Simulation summary

r2SCAN meta-GGA predicts that neutral V_{Se} (next to 1 Cu and 3 In) in rhombohedral In4BiCuSe8 [R3m, no. 160] (supercell of 28 atoms) has a mean outward shift of the defect site's first shell of neighbours of 0.185 Å and a largest shift of a host atom of 1.845 Å.
MS-PBEl gives the (110) surface of Hf2C [Fd-3m] (8.1 Å film) a work function of 3.24 eV.
HSE06 hybrid DFT predicts that the (110) surface of Pd3Zn2O8 [C2/m] (10.0 Å film) has an electron affinity of 5.77 eV.
SCAN+rVV10 predicts that cubic Fe13Ge3 [Pm-3m, no. 221] (remark: doubtful: it includes the strain energy of another functional's geometry) has an energy of formation of -0.13 eV/atom.
DFT (PBEsol) gives a substitutional vanadium impurity at the Co site in B2 AlCo (substitution level 1/16) a substitution energy of 1.72 eV.
r2SCAN meta-GGA predicts that Zn_{Ga} in hexagonal Al5GaSrBa4 [P-6m2, no. 187] (substitution level 1/4) has a substitution energy of 0.69 eV.
r2SCAN meta-GGA gives Ca_{Mg} in tetragonal InMg2SrGe [I4mm, no. 107] (substitution level 1/10) a lattice constant a of 4.611 Å, a lattice constant c of 12.33 Å, a mean distance from the doped site to its 8 nearest neighbours of 3.136 Å and a change in volume per atom of 2.796 %.
Measurements on AlLaO3 (Pm-3m) find a volume of 11.11 Å³/atom (diffraction). HSE06 hybrid DFT gives monoclinic AlLaO3 [P21/m, no. 11] a volume of 14.0 Å³/atom.
DFT (PBEsol) predicts that tetragonal Al5Ru3 [P4/mmm, no. 123] has a volume of 13.5 Å³/atom.
DFT (PBEsol) gives CaCoF4 [I41/a] (remark: doubtful: the cell is unstable against strain in DFT) an elastic constant C11 of 118.6 GPa, an elastic constant C12 of 58.89 GPa, an elastic constant C13 of 35.11 GPa, an elastic constant C33 of 105.5 GPa and an elastic constant C44 of 15.12 GPa.
HISS gives the (001) face of monoclinic Pt4Rh3Ru2 [C2/m, no. 12] (thickness t = 11.6 Å) a work function of 5.38 eV.
DFT-LDA gives the (110) surface of IrPtSi [F-43m] (11.9 Å film) a density of states within about 0.2 eV of the Fermi level of 0.437 states/eV per atom.
PET-MAD-S 1.6 (machine-learned potential) gives trigonal Nb2Ta2CN [P3m1, no. 156] a shear modulus (Hill average) of 75.51 GPa, a Young's modulus (Hill average) of 204.0 GPa, an elastic constant C11 of 372.4 GPa, an elastic constant C12 of 133.7 GPa, an elastic constant C13 of 164.5 GPa and an elastic constant C33 of 388.5 GPa.
r2SCAN meta-GGA predicts that Li_{Ge} (site 2 of 2) in 4H-Ge (with 1.39% lithium) has a lattice constant a of 3.997 Å, a lattice constant c of 13.20 Å, a mean distance from the doped site to its 4 nearest neighbours of 2.442 Å and a change in volume per atom of 0.084 %.
r2SCAN meta-GGA predicts that the (010) face of monoclinic IrBa3O6 [C2/m, no. 12] (thickness t = 9.0 Å) (remark: not the ground state; doubtful: the cells may differ in a second way, such as a distortion that only some of them made, so their differences needn't come from the stated change) has a distance between the film's outermost nuclei of 8.460 Å.
r2SCAN+rVV10 predicts that the (010) surface of Y3GaSe2 [Immm] (5.7 Å film) (remark: doubtful) has a work function of 3.32 eV.
r2SCAN+rVV10 gives orthorhombic Al8Ir2Mo [Immm, no. 71] a density of states within about 0.4 eV of the Fermi level of 0.234 states/eV per atom.
DFT (PBEsol) gives hexagonal CrMo2WN4 [P-6m2, no. 187] a density of states within about 0.2 eV of the Fermi level of 0.501 states/eV per atom, a shear modulus (Hill average) of 231.3 GPa, a Young's modulus (Hill average) of 576.1 GPa, an elastic constant C11 of 657.5 GPa, an elastic constant C12 of 216.0 GPa and an elastic constant C13 of 211.2 GPa.
r2SCAN meta-GGA gives trigonal Nb3TiC2As2 [P3m1, no. 156] an energy of formation of -0.87 eV/atom.
HISS predicts that Ti10PtSb5 [I422] has a density of states within about 0.4 eV of the Fermi level of 0.468 states/eV per atom.
DFT (PBEsol) gives ZnCdHg6Te8 [Pm] an energy of formation of -0.19 eV/atom.
BEEF-vdW gives monoclinic HgSn5Se6 [C2/m, no. 12] a density of states within about 0.4 eV of the Fermi level of 0.282 states/eV per atom.
HSE06 hybrid DFT gives orthorhombic Ta2ZnO6 [Imm2, no. 44] an energy of formation of -2.60 eV/atom.
r2SCAN meta-GGA predicts that the (100) face of tetragonal Ga2CuLaMg [I-4m2, no. 119] (thickness t = 8.5 Å) has a work function of 3.15 eV.
r2SCAN+rVV10 predicts that orthorhombic TlNa4I5 [Immm, no. 71] has a calculated widest gap near the Fermi level of 3.340 eV and a calculated gap between filled and empty levels of 3.340 eV.
HSE06 hybrid DFT gives Te substituting for Br in Ba2HgO2Br2 [C2/m] (1 in 8) a substitution energy of 2.81 eV.
PET-OMat-S (machine-learned potential) predicts that tetragonal AlMo4Nb5 [P4/mmm, no. 123] has a volume of 17.0 Å³/atom.
PET-OMAD-S (machine-learned potential) gives Sn substituting for Sb (site 5 of 7) in In4Al3Sb7 [Cm] (1 in 21) a substitution energy of 0.72 eV.
optPBE-vdW gives the (110) face of tetragonal Zn2Pd3Nb [P4/mmm, no. 123] (thickness t = 8.0 Å) (remark: doubtful: it includes the strain energy of another functional's geometry) a surface energy of 1.68 J/m2.
TM predicts that the (10-11) face of trigonal Au2Pt [P-3m1, no. 164] (thickness t = 11.6 Å) has a work function of 5.25 eV.
When undoped CrBiO3 (C2/c) is measured, the band gap is 2.7 eV (approximate value). DD-r2SCANH gives Sn_{Bi} in orthorhombic CrBiO3 [Pnma, no. 62] (substitution level 1/8) (remark: not the ground state) a calculated widest gap near the Fermi level of 1.103 eV, a calculated gap between filled and empty levels of 1.103 eV, a net spin moment of the cell of 23 μB and a largest spin moment on one atom of 2.583 μB.
DFT (PBEsol) predicts that the (11-20) face of trigonal MnLaSbO6 [P312, no. 149] (thickness t = 5.1 Å) has a net moment of 0.33 μB/atom.